formula & symmetry & case & expt. & theory & remark & result \\
\hline
ZnPtCoTa & I4̄m2 & - & - & PET-OMat-S (machine-learned potential) & - & Voigt–Reuss–Hill shear modulus 58.84 GPa; Young's modulus (Voigt–Reuss–Hill average) 161.1 GPa; elastic stiffness constant C11 225.8 GPa; elastic stiffness constant C12 201.2 GPa; elastic stiffness constant C13 170.2 GPa; elastic stiffness constant C33 320.0 GPa \\
NiAs-type SnIr & P6₃/mmc & under an applied pressure of 6 GPa & - & optB86b-vdW & - & minimum optical phonon frequency ω_min at the Γ point (imaginary modes negative) 110.7 1/cm \\
PtCu2 & P-62m & - & - & HSE06 & - & calculated band gap 0.00 eV \\
potassium monouranate (K₂UO₄) & I4/mmm & - & formation enthalpy = -1921.3 kJ/mol, or -2.8447 eV/atom (298 K) & HSE06 & - & formation energy from the elements -2.79 eV per atom \\
PtRh₂Co & I4̄m2 & - & - & SevenNet-l3i5 (machine-learned potential) & - & formation energy from the elements 0.02 eV per atom \\
InNiGe & F4̄3m & - & - & r2SCAN & - & DOS within ~0.2 eV of E_F 0.361 states/eV per atom; average Fermi velocity 8.682 10⁵ m/s; ħω_p (directional average) 6.758 eV; ρ × λ (directional average) 10.62 10⁻¹⁶ Ω m² \\
AuAg₃Ta₄Zr₄ & I4mm & - & - & PET-OMAD-S (machine-learned potential) & - & transverse acoustic velocity v_T in polycrystalline form 1.997 km/s; Debye temperature Θ_D from the average sound velocity 251.8 K \\
Ti₃C₂N & I4/mmm & - & - & r2SCAN & - & density 5.079 g/cc; mean NN distance 2.138 Å; lattice constant a 3.036 Å; c lattice constant 12.88 Å; ⟨d⟩ from the Ti site to its 6 NNs 2.147 Å \\
Mg4VO5 & I4/m & - & - & PBEsol & not the ground state & mean atomic volume 9.4 Å3/atom \\
ordered AlP₀.₅As₀.₅ & I4̄2d & - & - & PBEsol & - & mean atomic volume 21.6 Å3/atom \\
MgTi2O4 & Fd-3m & - & - & r2SCAN-L & - & calculated band gap 0.00 eV \\
Zn₃Hg₂Se₄Te & R3m & under an applied pressure of 6 GPa & - & r2SCAN+D3(BJ) & - & calculated band gap 0.29 eV \\
AuPSe₄ & P1̄ & - & - & PET-OMat-S+D3(BJ) (machine-learned potential) & - & Voigt–Reuss–Hill shear modulus 9.25 GPa; Young's modulus (Voigt–Reuss–Hill average) 23.65 GPa; Poisson's ratio (Hill) 0.279 \\
Cs2K2Cd4AsP3 & Cm & - & - & HSE06 & - & calculated smallest direct gap 0.799 eV \\
Hg₃MgSe₃Te & P3m1 & - & - & MACE-MPA-0 (machine-learned potential) & - & Voigt–Reuss–Hill shear modulus 13.90 GPa; Young's modulus (Voigt–Reuss–Hill average) 37.24 GPa; elastic stiffness constant C11 59.44 GPa; elastic stiffness constant C12 33.76 GPa; elastic stiffness constant C13 25.19 GPa; elastic stiffness constant C33 61.35 GPa \\
CdMg₂CaO₄ & Cmmm & biaxially strained by -3% in the (001) plane & - & r2SCAN & - & lattice constant a 6.194 Å; lattice parameter b 8.803 Å; c lattice constant 3.290 Å; density 4.908 g/cc; mean NN distance 2.200 Å; minimum first-shell distance around Mg 2.201 Å \\
RhRuBa₂Ge₂ & P4̄m2 & +1% [100] uniaxial strain, lateral dimensions fixed & - & PBEsol+DMFT & - & highest long-lived on-site d-electron moment in the paramagnetic (PM) phase 0.079 Bohr magnetons; largest equal-time local magnetic moment of any d shell 1.431 Bohr magnetons; quasiparticle mass renormalization 1.042 \\
1T-palladium diselenide & P3̄m1 & - & PdSe2 (Pbca): volume = 21.20 Å³/atom (diffraction) & rev-vdW-DF2 & - & mean atomic volume 19.9 Å3/atom \\
Zr₃SSeTe₄ & P3m1 & biaxially strained by +2% in the (0001) plane & - & HSE06 & - & DOS within ~0.2 eV of E_F 0.071 states/eV per atom \\
Zn₃BeSeTeS₂ & Pmm2 & - & - & PBEsol & doubtful & harmonic mean of the directional hole effective masses 0.453 m_0 \\
MoY₂O₂ & I4/mmm & - & - & r2SCAN+SOC & not the ground state & DOS within ~0.2 eV of E_F 0.144 states/eV per atom; maximum site-projected spin moment 3.118 Bohr magnetons; largest magnitude of the atomic orbital moment μ_L 0.007 Bohr magnetons \\
VRu2Zn & P4/mmm & at 16 GPa & - & M06-SX & - & calculated band gap 0.00 eV \\
AuPd2Zn & P4/mmm & - & - & r2SCAN+SOC & - & mean atomic volume 15.2 Å3/atom \\
SnRh₂Nb & I4/mmm & - & - & PET-OMat-S (machine-learned potential) & - & Γ-point frequency of the computational cell's topmost phonon branch 237.2 1/cm \\